Sr₄Ta₂O₉ in P6₃/m, hexagonal by hybrid DFT (HSE06) → average volume per atom 15.7 A^3/atom
ZrV3Ru4 in Im-3m by DFT (r2SCAN) → volumetric mass density 9.314 g/cm³, average nearest-neighbour interatomic distance 2.658 Å, unit-cell parameter a 6.137 Å, average distance from V to its 8 nearest neighbors 2.658 Å, average distance from Zr to its 8 nearest neighbors 2.658 Å
ScCuOS in P4/nmm by DFT (r2SCAN) → calculated energy band gap 1.85 eV
TiTaMnNi in F-43m, -0.5% biaxial strain in the (001) plane by DFT (r2SCAN) (remark: without LO-TO splitting) → highest phonon wavenumber at q = 0 (without LO–TO splitting) 268 cm^-1
TiPtNiZn in I4̄m2, tetragonal, -0.75% uniaxial strain along [100] by DFT-PBEsol → average volume per atom 13.3 A^3/atom
AgCuAl₂S₄ in I4̄2m, tetragonal by DFT-PBEsol → bulk modulus B 84 GPa
NaAlSe2 in C2 by PET-OMat-S (machine-learned potential) → average volume per atom 38.0 A^3/atom; vs lab value: NaAlSe2 (C2/c): volume = 24.88 Å³/atom (diffraction)
Rb2SbF5 in Cmcm by DFT (r2SCAN) → unit-cell parameter a 6.401 Å, lattice parameter b 13.67 Å, c-axis lattice parameter 6.819 Å, volumetric mass density 4.315 g/cm³, average nearest-neighbour interatomic distance 2.248 Å, average distance from Rb to its 5 nearest neighbors 2.868 Å